DFT results

When SnMg6O8 in Fm-3m, No. 225 (-0.75% biaxial strain parallel to (001)) is calculated with DFT-PBEsol, the conduction-band effective mass is 0.34 m0.
When SrCaMgH6 in P3m1 is calculated with N12, the elastic tensor component C13 is 26.18 GPa, the elastic tensor component C33 is 100.4 GPa, the elastic tensor component C44 is 43.00 GPa, the isotropic Poisson ratio (VRH) is 0.171, the longitudinal sound velocity v_l (polycrystalline) is 6.294 km/s and the transverse acoustic velocity v_T in polycrystalline form is 3.966 km/s.
We ran r2SCAN+rVV10 on AsSeBr in P3m1 and found that its hole eff. mass (directional harmonic avg.) is 0.707 m0 and its median optical transition energy is 3.556 eV.
We ran DFT-r2SCAN on BaGe3O4 in P-62c (on the lattice of BaSn3O4) and found that its conduction-band effective mass is 0.43 m0.
When NaFe2BiO6 in R3 (spins ferromagnetic) is calculated with DFT-r2SCAN, the V/N is 10.9 A^3/atom.
We ran rVV10 on Xe in Fm-3m, No. 225 and found that its B_0 is 6 GPa. In experiments on Xe (fcc, Fm-3m), the bulk modulus is 3.6 GPa (low temperature).
We ran AM05 on hexagonal ZnTe in P6_3mc, No. 186 and found that its V/N is 28.3 A^3/atom. As measured, it has a volume of 27.59 Å³/atom (diffraction).
We ran TASK on GeSe2 in I-42d, No. 122 (+1.6% biaxial strain parallel to (001)) and found that its hole eff. mass (directional harmonic avg.) is 0.670 m0.
We ran DFT (LDA) on Ni4YB in P6/mmm, No. 191 and found that its average DOS within approximately ±0.4 eV of the Fermi level is 0.589 states/eV per atom.
We ran HSE12s on ZnV4C2As in P-6m2, No. 187 (under uniaxial strain of -0.75% in the [11-20] direction) and found that its computed E_g is 0.00 eV.
When Nb3CrAl2C2 in P3m1 is calculated with DFT-HSE06, the B_0 is 191 GPa.
We ran MS0 on Pb4S2SeTe in I-42m, No. 121 and found that its V/N is 39.4 A^3/atom.